Calculated properties

When potassium lead chloride (P21/c) is calculated with HSEsol (remark: it relaxed far from the starting structure), the highest Γ phonon frequency (with NAC) is 232 cm⁻¹.
We ran r2SCAN+rVV10 on RTP (rubidium titanyl phosphate) and found that its E_coh is 5.83 eV/atom.
We ran LDA on iron orthosilicate olivine and found that its mean atomic volume is 9.9 A^3/atom. When Fe2SiO4 (Pnma) is measured, the volume is 10.98 Å³/atom (diffraction).
We ran revPBE+D3 on L21 Cu2MnAl and found that its ΔE_f is -0.10 eV/atom.